Simulation summary

[r2SCAN meta-GGA] Mg2TlCd (space group F-43m, #216): volume = 23.5 Å³ per atom
[DFT (PBEsol)] OsSi (space group Pm-3m, #221): volume = 12.7 Å³ per atom [experiment: OsSi (P213): volume 13.22 Å³/atom (diffraction)]
[DFT (PBEsol)] In2Ga2Al3P7 (space group I-4m2, #119): volume = 21.7 Å³ per atom
[GFN1-xTB (tight binding)] 8H-SiC, uniaxially strained by +0.75% along [11-20]: volume = 11.3 Å³ per atom [experiment: unstrained SiC (8-layer polytype, P63mc): volume 10.34 Å³/atom (diffraction)]
[DFT (PBE)] Cs2TaNbO6 (space group Fm-3m, #225): volume = 14.2 Å³ per atom
[MACE-MPA-0 (machine-learned potential)] TiVO4 (space group Pnc2, #30), (100) biaxial strain, ε = -3.6%: volume = 10.0 Å³ per atom
[PET-MAD-S 1.6 (machine-learned potential)] Sc3GaN4 (space group Pm, #6): volume = 12.8 Å³ per atom
[rev-vdW-DF2] NaAl2As2 (space group R-3m, #166): volume = 22.4 Å³ per atom
[r2SCAN meta-GGA] Cu2AuAl (space group Fm-3m, #225): volume = 13.7 Å³ per atom
[DFT (PBEsol)] ScIn2GaO6 (space group R3, #146), (0001) biaxial strain, ε = -3%: volume = 11.4 Å³ per atom
[SevenNet-l3i5 (machine-learned potential)] NbWGe2Si2 (space group Cm, #8), (001) biaxial strain, ε = -2%: volume = 14.6 Å³ per atom
[SevenNet-l3i5 (machine-learned potential)] HfZr (space group P-6m2), +2% biaxial strain in the (0001) plane: volume = 23.3 Å³ per atom
[vdW-DF-C09] Al2Ir (space group P4/mmm, #123): volume = 17.2 Å³ per atom
[PET-OMAD-S (machine-learned potential)] SnGe2Si3N8 (space group Pm, #6), (001) biaxial strain, ε = +3.6%: volume = 12.4 Å³ per atom
[DFT (PBE)] In2PAs (space group I-42d), +1% uniaxial strain along [001]: volume = 28.0 Å³ per atom
[rigid-ion Morse (force field)] Ba2TiSnO6 (space group P4/mmm, #123): volume = 13.4 Å³ per atom
[DFT (PBE)] Lu3Ni11B4 (space group P6/mmm, #191): volume = 11.7 Å³ per atom
[PBE+U] KNi2F5 (space group Imma, #74): volume = 14.7 Å³ per atom
[DFT (PBEsol)] CdHgSSe (space group P3m1, #156), under an applied pressure of 4 GPa: volume = 25.2 Å³ per atom
[PET-OMat-S (machine-learned potential)] rock-salt CaSe (space group Fm-3m): volume = 26.6 Å³ per atom
[PET-OMat-S (machine-learned potential)] Fe3Ni2 (space group I4/mmm): volume = 11.6 Å³ per atom
[DFT (PBEsol)] SrCaSn2O6 (space group Fm-3m, #225): volume = 13.2 Å³ per atom
[r2SCAN meta-GGA] Zr3Al3C5 (space group P63/mmc, #194), under an applied pressure of 6 GPa: volume = 11.9 Å³ per atom
[DFT (PBEsol)] NbAl (space group Cmmm, #65): volume = 16.4 Å³ per atom